DFT-r2SCAN run on 312 MAX phase Ti3C2Ge finished: lowest zone-center optical phonon frequency (negative if imaginary) = 84.40 cm-1
optB88-vdW run on intermetallic NbIr3 [Pm-3m, No. 221] finished: C44 = 235.4 GPa, Poisson's ratio (Hill) = 0.241, v_L (polycrystal) = 5.621 km/s, S-wave velocity of the polycrystalline material = 3.285 km/s, θ_D from the mean sound velocity = 437.3 K
PET-OMat-S (machine-learned potential) run on intermetallic BaY2Zr [P-6m2, No. 187] finished: E_form = 0.23 eV atom⁻¹
DFT-PBEsol run on Zn2SSe [P4/mmm, No. 123] finished: volume = 17.1 A^3/atom
Tersoff (force field) run on wurtzite SiGe [P63mc], -2.4% biaxial strain in the (0001) plane (remark: without LO-TO splitting) finished: highest-frequency Γ mode without LO–TO splitting = 473 cm-1 [expt.: Si0.5Ge0.5 (diamond-type random alloy, Fd-3m): highest zone-centre phonon 490 cm⁻¹ (film, 300 K, Raman scattering)]
DFT (LDA) run on tantalum niobium carbide (TaNbC) [P3m1, No. 156], +4.5% (10-10) biaxial strain (remark: doubtful: the k-mesh, or the interpolation on it, may be too coarse) finished: average DOS within approximately ±0.2 eV of the Fermi level = 0.330 states/eV per atom
DFT-PBEsol run on zirconium titanium niobium silicide (ZrTi2NbSi8) [Amm2, No. 38] finished: computed band gap = 0.00 eV
DFT-r2SCAN run on magnesium cobalt manganese oxide (Mg3Co3MnO8) [R-3m, No. 166] finished: highest spin moment of any atom = 2.960 μB